Computed values

[optB88-vdW] NiC2N2S2 [C2/m]: calculated band gap = 0.48 eV [measured: band gap 2.5 eV (powder, diffuse reflectance)]
[optB88-vdW] α-Sr2VO4, (001) plane strained biaxially by +3%: net magnetic moment = 0.12 μB per atom
[r²SCAN] TiPt6Pd [P4/mmm], +2% biaxial strain in the (001) plane, other dimensions held: density of states within about 0.2 eV of the Fermi level = 0.912 states/eV per atom, energy relative to the unstrained cell = 19.05 meV/atom, mean in-plane stress, positive in tension = 9.514 GPa
[MACE-MPA-0 (machine-learned potential)] Ni-Pd-Bi compound NiPd4Bi [C2/m]: volume = 16.1 Å³ per atom